{"compound": "Sr2CuPdCl8", "space_group": "Fmmm", "method": "revTPSS", "remark": "not the ground state; doubtful: it includes the strain energy of another functional's geometry", "E_f [eV/atom]": -1.5}
{"compound": "YCu3As2", "space_group": "P-3m1", "method": "DFT (PBEsol)", "mean atomic volume [A^3/atom]": 16}
{"compound": "ScAlO3", "space_group": "R3c", "method": "DFT (PBEsol)", "computed lowest direct bandgap [eV]": 4.813}
{"compound": "Co4Ga3Ge", "space_group": "P4/mmm", "method": "DFT (PBEsol)", "remark": "without LO-TO splitting", "highest phonon wavenumber at q = 0 (without LO–TO splitting) [cm⁻¹]": 246}
{"compound": "Mg2CdTe2Se", "space_group": "Cmc21", "method": "mTASK", "hole effective mass (harmonic mean over directions) [m0]": 0.585}
{"compound": "SrTiIrGa", "space_group": "F-43m", "method": "SCAN", "mean atomic volume [A^3/atom]": 18}
{"compound": "BaLu2Ag3", "space_group": "P4/mmm", "method": "PET-OMat-S (machine-learned potential)", "remark": "without LO-TO splitting", "highest phonon wavenumber at q = 0 (without LO–TO splitting) [cm⁻¹]": 108}
{"compound": "B-V2O5", "space_group": "C2/c", "system": "+1.5% shear strain between [001] and [010]", "method": "GW (G₀W₀@HSE06)", "computed lowest direct bandgap [eV]": 3.022, "measured": "unstrained V2O5 (Pmmn): smallest direct gap 2.3 eV (powder, diffuse reflectance)"}
{"compound": "LaSbO4", "space_group": "I41/a", "method": "SevenNet-l3i5 (machine-learned potential)", "second-order elastic constant C44 [GPa]": 26.51, "Poisson's ratio (Voigt–Reuss–Hill average)": 0.399, "speed of sound (longitudinal, polycrystalline) [km s⁻¹]": 4.855, "transverse wave speed c_T in a polycrystalline solid [km s⁻¹]": 1.990, "Debye temperature from elastic wave velocities [K]": 274.4}
{"compound": "TiGe", "space_group": "P63/mmc", "method": "DFT (r2SCAN)", "E_f [eV/atom]": -0.5}
{"compound": "CsLiZnTe2", "space_group": "P3m1", "method": "DFT (PBEsol)", "E_f [eV/atom]": -0.8}
{"compound": "Ba2SrLu4O9", "space_group": "R3", "method": "hybrid DFT (HSE06)", "remark": "doubtful: it includes the strain energy of another functional's geometry", "mixing energy relative to Ba3Lu4O9 and Sr3Lu4O9 in the R3 structure [meV atom⁻¹]": -10.40}